Calculated properties

Formula; Space group; Case; experiment; Functional; Remark; Result
cubic NbPtCu₄ intermetallic; F4̄3m, #216; +1.6% (110) biaxial strain; -; MS-PBEl; -; atomic volume 12.9 Å³/atom
monoclinic Pb₆Se₅Te; C2/m, #12; -; -; PBEsol; without LO-TO splitting; highest phonon wavenumber at q = 0 (without LO–TO splitting) 136 cm-1
tetragonal lanthanum palladium phosphide (LaPdP); I4₁md, #109; -; -; PBEsol; -; lowest ω_opt(Γ) (< 0 if imaginary) 75.93 cm-1
triclinic RbCdSbBr₃Cl₃; P1, #1; +0.8% axial strain in the [100] direction; -; PET-OMat-S+D3(BJ) (machine-learned potential); -; atomic volume 33.5 Å³/atom
tetragonal SrAu₂MgSn intermetallic; I4̄m2, #119; -; -; HSE06; -; enthalpy of formation -0.61 eV atom⁻¹
La3YSc4Sb4; I4mm; -; -; MVS; -; near-Fermi-level density of states (DOS, window half-width ≈ 0.4 eV) 0.878 states/eV per atom
tetragonal beryllium copper tin telluride (BeCu₂SnTe₄); I4̄2m, #121; -; -; PBEsol; -; enthalpy of formation -0.14 eV atom⁻¹
tetragonal germanium(IV) oxide; -; -; "electronic permittivity = 4.1 (in the basal plane), refractive index = 2.05 (tetragonal, rutile); GeO2 (hexagonal, P3121): size of the birefringence = 0.04"; GAM; -; "mean high-frequency relative permittivity 4.131; zero-frequency electronic refractive index (directional average) 2.032; optical anisotropy Δn (n_e − n_o) 0.074"
1T-vanadium(IV) sulfide; -; +3.38% [112̄0]/[0001] shear strain; -; rVV10; -; magnetic moment per atom 0.19 μ_B/atom
RuAl2; I4/mmm; -; RuAl2 (Fddd): band gap = 0.3 eV (polycrystal, 95% dense, Arrhenius fit of resistivity above 500 K); r2SCAN; -; calculated bandgap energy 0.00 eV
Zn2PS4; I-42m; on the lattice of Cu2PS4; -; WC; -; near-Fermi-level density of states (DOS, window half-width ≈ 0.2 eV) 0.371 states/eV per atom
trigonal Ni₂Ga₂Al intermetallic; P3̄m1, #164; +1% biaxial strain in (0001), no Poisson relaxation; -; HSE06; -; lowest ω_opt(Γ) (< 0 if imaginary) 147.8 cm-1
monoclinic SnSi₂Ge₂; Cm, #8; -; -; HSE12s; -; calculated bandgap energy 0.72 eV
trigonal indium gallium phosphide (In₂GaP₃); P3m1, #156; -0.75% (0001) biaxial strain; -; vdW-DF2; -; atomic volume 26.2 Å³/atom
trigonal ruthenium gallium germanide (Ru₂Ga₂Ge); P3̄m1, #164; -; -; MACE-MPA-0 (machine-learned potential); -; "Voigt–Reuss–Hill shear modulus 44.56 GPa; modulus of elasticity (Hill average) 120.4 GPa; elastic stiffness constant C11 189.6 GPa; elastic stiffness constant C12 103.9 GPa; elastic stiffness constant C13 98.97 GPa; elastic stiffness constant C33 234.3 GPa"
orthorhombic V₄MoW₃ intermetallic; Fmmm, #69; -; -; HSE06; -; enthalpy of formation -0.08 eV atom⁻¹
orthorhombic Cd₂ZnSTe₂; Imm2, #44; -; -; evGW0@r²SCAN; -; calculated direct gap E_g,dir 1.548 eV
V2Ir3Al; P4/mmm; -; -; r2SCAN; -; (ρλ)_c 12.94 10⁻¹⁶ Ω m²
tetragonal ScZrCoZn intermetallic; P4mm, #99; -; -; LDA; -; magnetic moment per atom 0.00 μ_B/atom
monoclinic Fe₅Ga intermetallic; C2/m, #12; +0.8% axial strain in the [010] direction; -; r2SCAN; without LO-TO splitting; highest phonon wavenumber at q = 0 (without LO–TO splitting) 317 cm-1
tetragonal strontium lithium oxide (SrLiO₂); P4/mmm, #123; -; -; AM05; doubtful; "intraband plasma frequency ω_p (E ∥ c) 0.705 eV; (ρλ)_c 130.2 10⁻¹⁶ Ω m²"
L12 Fe3Pt; Pm-3m; -; saturation moment per atom = 2.15 μB; r2SCAN; -; magnetic moment per atom 2.33 μ_B/atom
tetragonal Hf₃Ru₂Pd intermetallic; P4/mmm, #123; -; -; r2SCAN; -; enthalpy of formation -0.76 eV atom⁻¹
cubic MgHfPtZn intermetallic; F4̄3m, #216; -0.75% (001) biaxial strain; -; optB86b-vdW; -; atomic volume 16.8 Å³/atom